r²SCAN predicts that ZrCaSb2 [Cm] has a density of states within about 0.4 eV of the Fermi level of 0.288 states/eV per atom.
GGA-PBEsol predicts that Zn3Pt5 [R-3m] has a volume of 14.4 Å³/atom.
GFN1-xTB (tight binding) predicts that BeSe [P42/mnm] has a volume of 17.9 Å³/atom.
PBE0 predicts that SiGeO4 [I41md] has a theoretical smallest direct gap of 6.025 eV.
HSE gives Ca4SeS5 [Cm] a theoretical band gap of 2.49 eV.
WC predicts that RhAcH6 [R-3m] (biaxially strained by -2% in the (0001) plane) has a theoretical band gap of 2.10 eV.
GGA-PBEsol gives In3Ag2Ir [P2/m] a formation energy of 0.07 eV/atom.
GGA-PBEsol gives Mg2Si [Fm-3m] (biaxially strained by +3% in the (110) plane) an energy relative to the unstrained cell of 14.47 meV/atom and a mean in-plane stress, positive in tension of 3.461 GPa.
r²SCAN predicts that BiAg3S4 [I-42m] (remark: without LO-TO splitting) has a highest zone-center phonon of 260 cm-1.
PET-OMat-S (machine-learned potential) gives Na4Se3S [P3m1] a transverse speed of sound in a polycrystal of 1.972 km/s and an elastic Debye temperature of 223.3 K.
GGA-PBEsol predicts that C [Fd-3m] (+1.2% [111] uniaxial strain) has a volume of 5.7 Å³/atom. Experiment gives unstrained C (Fd-3m) a volume of 5.67 Å³/atom (323 K, diffraction).
r²SCAN gives CdHgSTe [Cm] a lattice constant a of 14.64 Å, a lattice constant b of 4.425 Å, a lattice constant c of 7.594 Å, a density of 6.490 g/cm³, a mean distance to the nearest neighbour of 2.621 Å and a β of the conventional cell of 100.6 °.
vdW-DF2 gives ZrSc4Cd [P4/mmm] a volume of 24.3 Å³/atom.
GAM predicts that Zn2Rb2AsSb [P-6m2] has a volume of 34.2 Å³/atom.
HSE predicts that CdZn5S4Te2 [Cm] has a theoretical band gap of 1.76 eV.
r²SCAN predicts that HfMgO3 [R-3] (remark: doubtful: two programs disagree under PBEsol) has a lattice constant c of 14.12 Å.
LDA (VWN) predicts that IrCdAgH6 [F-43m] (cell parameters taken from NaCdIrH6) has a theoretical smallest direct gap of 2.690 eV.
GGA-PBEsol gives Sn2Cd2SSe2Te [Pmm2] a density of states within about 0.2 eV of the Fermi level of 0.213 states/eV per atom.
GGA-PBEsol gives HgTi2I2Br2 [C2/m] (remark: doubtful: the gap is so narrow that the bands may be inverted) a hole mass (harmonic mean over directions) of 1.251 m_e.
r²SCAN gives Al2RhIr [Cmme] a density of 10.47 g/cm³, a mean distance to the nearest neighbour of 2.570 Å, a lattice constant a of 5.331 Å, a lattice constant b of 7.976 Å, a lattice constant c of 5.209 Å and a mean distance from the Rh site to its 12 nearest neighbours of 2.715 Å.
MACE-MPA-0 (machine-learned potential) predicts that Ga2Cr5Ti [P-4m2] has a lowest optical phonon at the zone centre (negative if imaginary) of 135.9 cm⁻¹.
mTASK gives Al2SSeTe [Cm] an electron effective mass of 0.46 m_e.
r²SCAN+rVV10 predicts that AgNi2W [P4/mmm] has a formation energy of 0.15 eV/atom.
r²SCAN predicts that Y6C2NO3 [C2/m] has a density of states within about 0.4 eV of the Fermi level of 0.136 states/eV per atom, a highest zone-centre vibration of the computed cell of 561.9 cm⁻¹ and an energy of mixing from Y2NO and Y2CO in the R-3m structure of -34.44 meV/atom.
PBEsol0 predicts that Rh2As2SeS [Pm] (remark: doubtful: it includes the strain energy of another functional's geometry) has an energy of mixing from RhAsS and RhAsSe in the Pmn21 structure of 11.92 meV/atom.
r²SCAN gives GaAlAs2 [P3m1] (+0.5% biaxial strain in the (0001) plane) a volume of 23.0 Å³/atom.
HSE predicts that Sn2SrBaTe4 [P2/m] (remark: doubtful: it includes the strain energy of another functional's geometry) has a formation energy of -1.07 eV/atom.
r²SCANh gives TeO2 [Fdd2] (shear strain of +4.5% between the [100] and [010] directions) (remark: doubtful: the step to a band edge, which was taken from another method's bands, may not hold here) a theoretical band gap of 4.24 eV. When unstrained TeO2 (amorphous) is measured, the optical gap is 3.44 eV.
WC predicts that CdPt2La2 [C2/m] has a density of states within about 0.4 eV of the Fermi level of 0.699 states/eV per atom.
GGA-PBEsol gives Sc6O [P-31m] (at a pressure of 1.5 GPa) a density of states within about 0.2 eV of the Fermi level of 1.448 states/eV per atom.
HSE gives CoSrF6 [R-3m] (+2.25% [1-100] uniaxial strain) (remark: doubtful: a missing or small moment may come from starting with too little spin, or none) a theoretical band gap of 3.10 eV.
GFN1-xTB (tight binding) predicts that ZrSi4C5 [I-4] has a bulk modulus of 185 GPa.